1. YSc2SiC (space group P4/mmm): MACE-MPA-0 (machine-learned potential) volume 18.9 Å³ per atom
2. RhPt3 (space group Pm-3m), -1.2% biaxial strain in the (001) plane: r2SCAN-L volume 15.1 Å³ per atom
3. cubic BaSi₂, -1.2% biaxial strain in the (001) plane: HSE06 computed smallest direct gap 0.366 eV, energy relative to the unstrained cell 2.473 meV/atom, mean in-plane stress, positive in tension -1.288 GPa [experimental value: BaSi2 (Pnma): smallest direct gap 1.39 eV (film, 500 nm, 295 K, direct absorption edge from photocurrent spectrum)]
4. GeMoF₆ (space group R3̄): HSE06 largest spin moment on one atom 1.727 μB
5. CuScBrI₃ (space group P1): r2SCAN+rVV10 energy of formation -1.29 eV per atom
6. Sc₂AuIn (space group P4/mmm): GGA-PBEsol elastic constant C33 100.7 GPa, elastic constant C44 55.73 GPa
7. Zn₄SeTe₂S (space group Cm): HSE06 lattice constant a 15.35 Å, lattice constant b 4.142 Å, lattice constant c 7.145 Å, density 5.188 g/cm³, mean distance to the nearest neighbour 2.471 Å, β of the conventional cell 117.8 °
8. Ag₂MgGeS₂Se₂ (space group Fmm2): MGGAC (remark: doubtful) hole mass (harmonic mean over directions) 0.933 m_e
9. Be₄CdS₅ (space group P3m1): r²SCAN energy of formation -1.04 eV per atom
10. NiAs-type AlAs (space group P63/mmc), +1% uniaxial strain along [0001]: HSEsol+SOC volume 17.7 Å³ per atom [experimental value: unstrained AlAs (F-43m): volume 22.67 Å³/atom (diffraction)]
11. WCr₄Al (space group F4̄3m): PET-OMat-S (machine-learned potential) longitudinal speed of sound in a polycrystal 6.410 km/s, transverse speed of sound in a polycrystal 3.300 km/s, elastic Debye temperature 469.2 K
12. ZrTiIr4Cu2 (space group P4/mmm), at 2 GPa: r²SCAN lattice constant a 3.958 Å, lattice constant c 14.61 Å, density 15.02 g/cm³, mean distance to the nearest neighbour 2.673 Å, shortest distance from Cu to its first shell of neighbours 2.637 Å, longest distance from Cu to its first shell of neighbours 2.799 Å
13. PbSn₄S₅ (space group I4): r²SCAN volume 25.3 Å³ per atom
14. Mn₆N (space group P3̄1m): GGA-PBEsol lattice constant a 4.403 Å, lattice constant c 4.052 Å, density 8.388 g/cm³, mean distance to the nearest neighbour 1.849 Å
15. V3Rh3Co2 (space group Immm), at 12 GPa: r²SCAN density of states within about 0.2 eV of the Fermi level 0.871 states/eV per atom, spin polarisation near the Fermi level -6.27 %, largest spin moment on one atom 0.830 μB
16. cotunnite HfO₂ (space group Pnma), +1% uniaxial strain along [010]: r²SCAN longest distance from Hf to its first shell of neighbours 2.563 Å, mean transverse strain -0.237 %
17. NbWTe₅ (space group P2₁/m): TM (remark: doubtful: it includes the strain energy of another functional's geometry) energy of formation -0.28 eV per atom
18. Co4Ni3 (space group I4/mmm): MACE-MPA-0 (machine-learned potential) energy of formation 0.00 eV per atom
19. In₃Ga₅P₇Sb (space group Pm): HSEsol computed band gap 0.23 eV
20. VMo₃ (space group Fm3̄m), at 7.5 GPa: TPSS density of states within about 0.2 eV of the Fermi level 0.532 states/eV per atom, mean Fermi velocity 6.530 10⁵ m/s
21. B₂Al₆N₄Sb₃As (space group Cm): r²SCAN (remark: doubtful: it includes the strain energy of another functional's geometry) energy of formation -0.12 eV per atom
22. PbCd₄S₃Te₂ (space group I4/mmm): r²SCAN lattice constant a 4.147 Å, lattice constant c 29.04 Å, density 6.706 g/cm³, mean distance to the nearest neighbour 2.756 Å
23. Sr₂SnI₆ (space group R3̄m): HLE17 hole mass (harmonic mean over directions) 2.450 m_e
24. PtS₂ (space group Pnnm): r²SCAN volume 18.0 Å³ per atom [experimental value: PtS2 (P-3m1): volume 18.26 Å³/atom (diffraction)]
25. GaAlN₂ (space group Cm): GLLB-SC computed smallest direct gap 4.640 eV
26. TiGaF6 (space group R-3): SevenNet-0 (machine-learned potential) energy of formation -2.94 eV per atom
27. TiNi2Al (space group Fm-3m), +1.6% biaxial strain in the (001) plane: MACE-MPA-0 (machine-learned potential) energy relative to the unstrained cell 2.646 meV/atom, mean in-plane stress, positive in tension 2.160 GPa
28. Cd₃Mg₃SSe₅ (space group Cm): MACE-MPA-0 (machine-learned potential) shear modulus (Hill average) 15.63 GPa, Young's modulus (Hill average) 41.90 GPa, Poisson's ratio (Hill average) 0.340, longitudinal speed of sound in a polycrystal 3.955 km/s, transverse speed of sound in a polycrystal 1.945 km/s, elastic Debye temperature 214.1 K
29. Fe2S3N (space group Pm): HSE12s (remark: doubtful) computed band gap 0.64 eV
30. GdCoGe3 (space group Cmmm): r²SCAN Poisson's ratio (Hill average) 0.250, longitudinal speed of sound in a polycrystal 4.898 km/s, transverse speed of sound in a polycrystal 2.828 km/s, elastic Debye temperature 356.0 K
31. MnFeRhGe (space group F-43m), -0.8% biaxial strain in the (111) plane: r²SCAN computed band gap 0.00 eV
32. GaCuS₂ (space group R3̄m): MACE-MPA-0+D3(BJ) (machine-learned potential) elastic constant C44 6.53 GPa, Poisson's ratio (Hill average) 0.381